Computed values

| Compound | Space group | System | experiment | Method | Remark | Result |
|---|---|---|---|---|---|---|
| GeSi4C2 | R3m, No. 160 | - | - | PET-OMAD-S (machine-learned potential) | - | second-order elastic constant C44 72.38 GPa; polycrystalline Poisson's ratio ν (Hill average) 0.255; hardness (Vickers, empirical estimate) 10.69 GPa; polycrystalline longitudinal sound velocity 7.872 km/s; speed of sound (shear waves, polycrystal) 4.514 km/s; Debye temperature (elastic) 615.5 K |
| Ti2Cr2C3 | R-3m, No. 166 | - | - | PET-OMat-S (machine-learned potential) | doubtful: the cell is unstable against strain in DFT | second-order elastic constant C44 25.92 GPa; polycrystalline Poisson's ratio ν (Hill average) 0.386; polycrystalline longitudinal sound velocity 6.450 km/s; speed of sound (shear waves, polycrystal) 2.785 km/s; Debye temperature (elastic) 428.8 K |
| Gd3NiAl3Ge2 | P-62m, No. 189 | - | - | MACE-MPA-0 (machine-learned potential) | - | second-order elastic constant C44 71.13 GPa; polycrystalline Poisson's ratio ν (Hill average) 0.250; polycrystalline longitudinal sound velocity 4.521 km/s; speed of sound (shear waves, polycrystal) 2.609 km/s; Debye temperature (elastic) 318.0 K |
| MnZrF6 | R-3 | - | - | r2SCAN | - | second-order elastic constant C44 30.99 GPa; largest local magnetic moment (spin contribution) 4.628 Bohr magnetons; polycrystalline Poisson's ratio ν (Hill average) -0.016; polycrystalline longitudinal sound velocity 3.209 km/s; speed of sound (shear waves, polycrystal) 2.288 km/s; Debye temperature (elastic) 295.1 K |
| AgInSeTe | R3m, No. 160 | - | - | MACE-MPA-0 (machine-learned potential) | - | second-order elastic constant C44 9.81 GPa; polycrystalline Poisson's ratio ν (Hill average) 0.394; polycrystalline longitudinal sound velocity 3.093 km/s; speed of sound (shear waves, polycrystal) 1.292 km/s; Debye temperature (elastic) 136.8 K |
| ReNi5Al | P4/mmm, No. 123 | - | - | PET-OMat-S (machine-learned potential) | - | second-order elastic constant C44 98.49 GPa; highest Γ-point phonon frequency of the simulation cell 398.3 1/cm; polycrystalline Poisson's ratio ν (Hill average) 0.331; polycrystalline longitudinal sound velocity 5.186 km/s; speed of sound (shear waves, polycrystal) 2.604 km/s; Debye temperature (elastic) 374.5 K |
| Au | Fm-3m, No. 225 | - | C44 42.4 GPa (fcc, single crystal, 300 K), Poisson's ratio 0.42 (fcc, as drawn), longitudinal speed of sound 3240 m/s (293 K, hard drawn), transverse speed of sound 1.2 km/s (polycrystal, 295 K), Debye temperature 162 K (fcc) | r2SCAN | - | second-order elastic constant C44 26.23 GPa; polycrystalline Poisson's ratio ν (Hill average) 0.443; polycrystalline longitudinal sound velocity 3.107 km/s; speed of sound (shear waves, polycrystal) 0.996 km/s; Debye temperature (elastic) 129.9 K |
| Y4Ag3Zn | P4/mmm, No. 123 | - | - | PET-MAD-S 1.6 (machine-learned potential) | - | second-order elastic constant C44 34.82 GPa; polycrystalline Poisson's ratio ν (Hill average) 0.305; polycrystalline longitudinal sound velocity 4.002 km/s; speed of sound (shear waves, polycrystal) 2.121 km/s; Debye temperature (elastic) 245.9 K |
| Ga4SnSb2Se | I-42m | - | - | MACE-MPA-0 (machine-learned potential) | - | second-order elastic constant C44 25.63 GPa; polycrystalline Poisson's ratio ν (Hill average) 0.307; polycrystalline longitudinal sound velocity 3.731 km/s; speed of sound (shear waves, polycrystal) 1.970 km/s; Debye temperature (elastic) 213.7 K |
| TaS | I41md, No. 109 | - | - | MACE-MPA-0 (machine-learned potential) | - | second-order elastic constant C44 100.6 GPa; polycrystalline Poisson's ratio ν (Hill average) 0.307; polycrystalline longitudinal sound velocity 6.013 km/s; speed of sound (shear waves, polycrystal) 3.172 km/s; Debye temperature (elastic) 426.1 K |
| Ti2Co4ZnAl | P4/mmm, No. 123 | - | - | MACE-MPA-0 (machine-learned potential) | - | second-order elastic constant C44 103.7 GPa; polycrystalline Poisson's ratio ν (Hill average) 0.317; polycrystalline longitudinal sound velocity 6.247 km/s; speed of sound (shear waves, polycrystal) 3.234 km/s; Debye temperature (elastic) 466.1 K |
| AuCN | R3m, No. 160 | - | - | HSE06+D3 | - | second-order elastic constant C44 -0.56 GPa |
| V2W4C3N3 | P3m1 | on the lattice of Nb2W4C3N3 | - | PET-OMat-S (machine-learned potential) | - | second-order elastic constant C44 122.2 GPa; polycrystalline Poisson's ratio ν (Hill average) 0.228; polycrystalline longitudinal sound velocity 6.354 km/s; speed of sound (shear waves, polycrystal) 3.771 km/s; Debye temperature (elastic) 562.5 K |
| Zr2CoZn | P4/mmm | - | - | HSE06 | not the ground state; doubtful | second-order elastic constant C44 -10.47 GPa |
| Pt5ZnSi | P4/mmm, No. 123 | - | - | r2SCAN | - | second-order elastic constant C44 81.93 GPa; polycrystalline Poisson's ratio ν (Hill average) 0.344; polycrystalline longitudinal sound velocity 4.463 km/s; speed of sound (shear waves, polycrystal) 2.179 km/s; Debye temperature (elastic) 294.5 K |
| ScTlSe2 | R-3m | - | - | PET-OMat-S (machine-learned potential) | - | second-order elastic constant C44 24.98 GPa; polycrystalline Poisson's ratio ν (Hill average) 0.263; polycrystalline longitudinal sound velocity 3.430 km/s; speed of sound (shear waves, polycrystal) 1.945 km/s; Debye temperature (elastic) 215.7 K |